First-principles data

## Co-Pt-Mn compound Co2PtMn (space group Pmmm)
SevenNet-0 (machine-learned potential) results
remark: not the ground state; doubtful: it relaxed to a cell whose proportions differ from the given one's by over 8%; without LO-TO splitting
highest zone-center phonon: 229 cm-1

## WAs (tungsten arsenide) (space group I4_1md)
MACE-MPA-0 (machine-learned potential) results
bulk modulus: 206 GPa

## Ti2TaNb2N5 (titanium tantalum niobium nitride) (space group C2/m)
vdW-DF2 results
remark: doubtful: it includes the strain energy of another functional's geometry
formation energy: -1.33 eV/atom

## TiAl (space group P-6m2), at 8 GPa
AM05 results
lowest optical phonon at the zone centre (negative if imaginary): 195.3 cm⁻¹

## HfPtPd2Ge2 (hafnium platinum palladium germanide) (space group P2/m), +2.4% shear strain between [100] and [010]
PET-OMAD-S (machine-learned potential) results
energy relative to the unstrained cell: 1.284 meV/atom
shear stress: 1.071 GPa

## cubic SnTiO3 (space group Pm-3m)
DFT-r2SCAN results
calculated band gap: 1.34 eV
experiment: SnTiO3 (R-3): band gap 1.82 eV (powder, diffuse reflectance)

## Sn2SSe (space group Pmm2), -0.5% uniaxial strain along [010]
DFT-PBEsol results
energy relative to the unstrained cell: 0.298 meV/atom
uniaxial stress, positive in tension: -0.724 GPa

## Ga3Al2P4As (space group Cm)
DFT-PBEsol results
remark: doubtful
electron effective mass: 0.35 m_e

## Mg4TiN4 (magnesium titanium nitride) (space group P-43m), on the lattice of Mg4ZrN4
HSEsol results
calculated smallest direct gap: 3.713 eV

## Fe2CoPd3Ni2 (space group Amm2)
DFT-PBEsol results
lattice constant a: 3.670 Å
lattice constant b: 7.321 Å
lattice constant c: 7.362 Å
density: 10.20 g/cm³
mean distance to the nearest neighbour: 2.552 Å

## IrMoO5 (iridium molybdenum oxide) (space group Amm2), +2.4% biaxial strain in the (001) plane
DFT-r2SCAN results
volume: 13.6 Å³/atom

## platinum disulfide (space group P6_3mc), on the lattice of SnS2
PBE+D3(BJ) results
calculated band gap: 1.08 eV
experiment: unstrained PtS2 (P-3m1): band gap 0.95 eV (layer-type structure)

## Si3Ge2Sn (space group P3m1), +2.4% biaxial strain in the (0001) plane
DFT (LDA) results
volume: 23.2 Å³/atom

## Ru-Cu-Al compound RuCu4Al7 (space group Pmmm)
DFT-r2SCAN results
remark: doubtful: it includes the strain energy of another functional's geometry
formation energy: -0.14 eV/atom

## KMo2S6 (potassium molybdenum sulfide) (space group Fd-3m)
PW91 results
remark: doubtful
density of states within about 0.4 eV of the Fermi level: 0.593 states/eV per atom

## TaSi3C2Ge2 (space group Cmm2), at 5 GPa
DFT-r2SCAN results
volume: 14.6 Å³/atom